DFT results

Q: What does DFT (r2SCAN) give for TlBi16Sc15O48 (R3, No. 146)?
A: The crystal density is 7.45 g cm⁻³, the energy relative to the most stable decomposition products is 30 meV atom⁻¹ and the cohesive energy E_c is 5.39 eV atom⁻¹.

Task: estimate the DFT (r2SCAN) result for AlAsO3 (R-3, No. 148).
Answer: ε_∞ 3.31

Task: estimate the DFT (r2SCAN) result for SrCdAl3 (I4mm, No. 107).
Answer: net spin moment 0.00 μB/atom

Q: What does DFT (r2SCAN) give for BeSiAsP (Cc)?
A: The crystal density is 3.34 g cm⁻³ and the energy relative to the most stable decomposition products is 4 meV atom⁻¹.

Q: What does r2SCANh give for Ag2CuPS4 (I-4, No. 82)?
A: The net spin moment is 0.00 μB/atom.

Task: estimate the DFT (r2SCAN) result for a neutral silicon vacancy in Tl4SiS4 (Cc, No. 9) (Si-rich growth conditions).
Answer: ΔE_f 3.90 eV

Task: estimate the r2SCAN+rVV10 result for the Er2CuAl (211) surface (Fm-3m, No. 225).
Answer: γ_surf 1.56 J/m²

Task: estimate the HSE06 with spin-orbit coupling result for antiperovskite Sr3SnO (Pm-3m).
Answer: SOC-included electronic gap at the HSE06 level 0.00 eV and E_inv (HSE06, negative for inverted bands) 0.02 eV

Q: What does hybrid DFT (HSE06) give for ordered MgTe0.75Se0.25 (P-43m, No. 215)?
A: The valence band complexity factor N_v*K* from HSE06 is 1.9, the smallest principal hole effective mass (HSE06) is 1.00 m_0, the HSE06 hole effective mass along the heaviest direction is 1.00 m_0, the smallest HSE06-calculated vertical energy distance from the hole band to the next band near the VB edge is 0.00 eV, the assured hole complexity factor calculated with the HSE06 hybrid functional is 1.9 and the assured valence-band density of states effective mass at the HSE06 level is 1.54 m_0.

Q: What does DFT (r2SCAN) give for MgIn2S4 (Fd-3m, No. 227)?
A: The formation energy is -1.05 eV atom⁻¹.

Q: What does r2SCAN+rVV10 give for the half-Heusler TiNiSb (100) surface?
A: The γ_surf is 1.61 J/m².

Task: estimate the the study of a defect (r2SCAN+rVV10, against HSE06's band edges) result for copper at an interstitial site in Bi4SiSe7 (P-3m1, No. 164).
Answer: E_f(defect) at E_F = (E_V + E_C)/2 for the most favorable chemical potentials -0.28 eV and interstitial E_f at E_F = E_g/2 (elemental chemical potential) -0.34 eV

Q: What does DFT (r2SCAN) give for MnCo5Ga2 (R-3m, No. 166)?
A: The volume per atom is 11.5 Å3/atom.

Task: estimate the rev-vdW-DF2 result for Y3C (C2/m, No. 12).
Answer: formation energy -0.23 eV atom⁻¹

Q: What does DFT (r2SCAN) give for Nb4Sn3 (I4/mmm)?
A: The computed band-gap energy is 0.00 eV.

Q: What does DFT (r2SCAN) give for Pd6SnSb (P4/mmm, No. 123)?
A: The bulk modulus is 162 GPa.

Q: What does r2SCAN+rVV10 give for Tm2PbTe (R-3m, No. 166) (remark: 4f levels left out)?
A: The computed band-gap energy is 0.00 eV.

Q: What does DFT (r2SCAN) give for the Pr2ScSi2 (111) surface (P4/mbm, No. 127)?
A: The WF is 3.59 eV.

Q: What does DFT (r2SCAN) give for Tm2Si2O7 (C2/m) (remark: 4f moments left out)?
A: The net spin moment is 0.00 μB/atom.

Experimentally, Hf (P63/mmc) has a work function of 3.53 eV (Richardson plot, bulk metal, thermionic emission).
Task: estimate the DFT (r2SCAN) result for the hcp Hf (10-10) surface.
Answer: WF 3.88 eV

In experiments on V2O3 (C2/c), the ordered moment is 1.2 μB (for V, neutron diffraction).
Q: What does r2SCAN+U give for V2O3 (C2/c, No. 15)?
A: The maximum on-site magnetic moment is 1.46 μ_B, the magnetization is 0.00 T and the energetic preference for ferromagnetism over the lowest-lying alternative ordering is -28 meV per magnetic atom.

Q: What does r2SCAN+rVV10 give for TaRuSb (F-43m, No. 216)?
A: The net spin moment is 0.00 μB/atom.

Task: estimate the DFT (r2SCAN) result for MnFeCo14 (Cmmm, No. 65).
Answer: volume per atom 11.2 Å3/atom

Q: What does DFT (r2SCAN) give for La4Rh7Bi6 (Im-3m, No. 229)?
A: The formation energy is -0.67 eV atom⁻¹.